r2SCAN gives Sc₄As₃Te in Cmmm a V/N of 21.7 Å³ per atom.
r²SCAN+rVV10 gives Zn₇P₁₀ in Fdd2 a V/N of 17.8 Å³ per atom.
r²SCANh gives Cu₁₆Zn₇BeGe₈S₃₂ in P4̄2m a V/N of 18.4 Å³ per atom.
r²SCAN+rVV10 gives CaEr₂Te₄ in P2/m a V/N of 33.6 Å³ per atom.
r2SCAN gives HfMnGe in P6̄2m a V/N of 16.5 Å³ per atom.
r2SCAN gives Cu₁₆In₇VO₃₂ in C2 a V/N of 10.2 Å³ per atom.
r²SCAN+rVV10 gives Er₅GaS₄ in I4/m a V/N of 20.9 Å³ per atom.
r2SCAN gives BaMgP₂O₇ (barium magnesium pyrophosphate) in P2₁/c a V/N of 13.6 Å³ per atom. As measured, BaMgP2O7 (P21/c) has a volume of 13.47 Å³/atom (diffraction).